DFT results

Compound; Symmetry; Case; observed; Theory; Remark; Result
ScInGaAlN₄; #10; -; -; GGA-PBE; -; calculated bandgap energy 1.70 eV
HfCo₂Si; #123; -; -; PET-OMat-S (machine-learned potential); -; "single-crystal elastic constant C44 71.28 GPa; Poisson's ratio (Hill) 0.340; polycrystalline P-wave velocity 5.088 km/s; speed of sound (shear waves, polycrystal) 2.508 km/s; Debye temperature from elastic constants 357.1 K"
β-Si₃N₄; -; -; Si3N4 (amorphous): band gap 5.0 eV (stoichiometric); PBE+D3(BJ); -; "calculated largest eigenvalue gap in the neighborhood of the Fermi level 4.244 eV; calculated energy of the lowest unoccupied state relative to the highest occupied state 4.244 eV"
L10 NiCu (110) surface; #123; 10.6 Å thin film; -; GGA-PBE; -; calculated bandgap energy 0.00 eV
Pb₃Sn₃S₃TeSe₂; #8; -; -; r2SCAN+rVV10; -; atomic volume 27.5 Å^3/atom
Hf₃CN₂; #10; -; -; r²SCAN; -; "lattice parameter a 5.579 Å; lattice constant b 3.222 Å; lattice parameter c 7.880 Å"
AuAlAsBr; #9; -; -; HSE03; -; "calculated largest eigenvalue gap in the neighborhood of the Fermi level 1.942 eV; calculated energy of the lowest unoccupied state relative to the highest occupied state 1.942 eV"
LuBa₂Cu₃O₆ (101) surface; #123; 10.9 Å thin film; -; r2SCAN+D4; doubtful: it includes the strain energy of another functional's geometry; surface formation energy 1.17 J m-2
WMoSSe₃; #31; -; -; PET-OMat-S+D3(BJ) (machine-learned potential); -; enthalpy of formation -0.71 eV per atom
Cu2Al3; P-3m1; neutral H interstitial, 30-atom cell; -; r²SCAN; -; density of electronic states g(E) within roughly 0.4 eV on either side of the Fermi level 0.239 states/eV per atom
In₂S₃; #167; Ge at the In position, substituted fraction x = 1/12; undoped In2S3 (β, I41/amd): band gap 2.0 eV; HSE; doubtful; "calculated largest eigenvalue gap in the neighborhood of the Fermi level 0.659 eV; calculated energy of the lowest unoccupied state relative to the highest occupied state 0.000 eV; total spin magnetic moment of the cell 0.500 μ_B; maximum spin magnetic moment on a single atom 0.113 μ_B"
SnSi₃C₄; #215; -; -; PET-OMat-S (machine-learned potential); -; atomic volume 11.8 Å^3/atom
PbCrO₄ (010) surface; #65; 13.4 Å thin film; -; vdW-DF-cx; -; vacuum work function 6.01 eV
Ta₂Nb₃WC₆ (100) surface; #12; 14.1 Å thin film; -; GGA-PBEsol; -; density of electronic states g(E) within roughly 0.2 eV on either side of the Fermi level 0.388 states/eV per atom
Si₆SnGe₅; #157; -; -; GGA-PBEsol; doubtful: the gap is so narrow that the bands may be inverted; harmonic average of the effective mass of holes over crystal directions 0.157 m₀
Zr3O; R-3c; C substituting for O, 1 in 8; -; GGA-PBEsol; -; density of electronic states g(E) within roughly 0.4 eV on either side of the Fermi level 0.653 states/eV per atom
SnC; P63mc; -; -; HSE; -; "calculated largest eigenvalue gap in the neighborhood of the Fermi level 1.701 eV; calculated energy of the lowest unoccupied state relative to the highest occupied state 1.701 eV"
Mg5ZnO6; Cm; neutral Mg vacancy (site 4 of 5), 36-atom cell; -; rev-vdW-DF2+U; -; "total spin magnetic moment of the cell 2 μ_B; maximum spin magnetic moment on a single atom 0.183 μ_B"
cubic Mg₂Sn; -; -; volume 25.73 Å³/atom (diffraction); r²SCAN; -; atomic volume 25.8 Å^3/atom
BeZn₃O₄; #8; -; -; GGA-PBE; -; "Hill-averaged shear modulus G_H 48.71 GPa; E_VRH 130.7 GPa"
PtNiTe₂; #164; neutral Te-on-Pt antisite, 36-atom supercell; -; GGA-PBEsol; -; density of electronic states g(E) within roughly 0.4 eV on either side of the Fermi level 0.638 states/eV per atom
BiSbSeTe₂; #12; -; -; DFT-LDA; -; calculated energy of the lowest unoccupied state relative to the highest occupied state 0.020 eV
Sc₂GaAlN₄; #82; Pb at the Sc position (site 2 of 2), 10% Pb substitution; -; GGA-PBEsol; -; "lattice parameter a 4.715 Å; lattice parameter c 9.143 Å; mean distance between the dopant and its 4 nearest neighbours 2.308 Å; per-atom volume change ΔV/V_0 1.526 %"
zinc-blende AlP (110) surface; -; 15.6 Å thin film; -; PET-MAD-S 1.6 (machine-learned potential); -; surface formation energy 0.98 J m-2
Si₅C; #119; Ge at the Si position (site 2 of 3), substituted fraction x = 1/45; -; GGA-PBEsol; -; density of electronic states g(E) within roughly 0.4 eV on either side of the Fermi level 0.107 states/eV per atom
ZnTe; F-43m; (110) surface, 6.6 Å film; ZnTe (zincblende, F-43m): electron affinity 3.53 eV; GGA-PBEsol; -; E_vac − E_CBM 3.56 eV
TiSb₂ (101) surface; #140; 6.5 Å thin film; -; GGA-PBEsol; -; surface formation energy 1.09 J m-2
CaF2-type PtAl₂ (111) surface; -; 3.4 Å thin film; -; GGA-PBEsol; -; surface formation energy 1.25 J m-2
RuFe; -; film with its surfaces parallel to the (110) planes, ~8 Å thick; -; PBE+rVV10L; -; vacuum work function 4.91 eV
Ru; -; -; volume 13.57 Å³/atom (diffraction); PET-OMat-S (machine-learned potential); -; atomic volume 13.8 Å^3/atom
TiTaSi₄; #22; Zr at the Ta position, 16.7% Zr substitution; -; GGA-PBEsol; -; "lattice parameter a 4.807 Å; lattice constant b 8.267 Å; lattice parameter c 8.587 Å; mean distance between the dopant and its 10 nearest neighbours 2.717 Å; per-atom volume change ΔV/V_0 1.075 %"
Pd₂Si; #157; neutral H interstitial, 27-atom supercell, Si-rich conditions; -; GGA-PBE; doubtful: it includes the strain energy of another functional's geometry; E_form 0.89 eV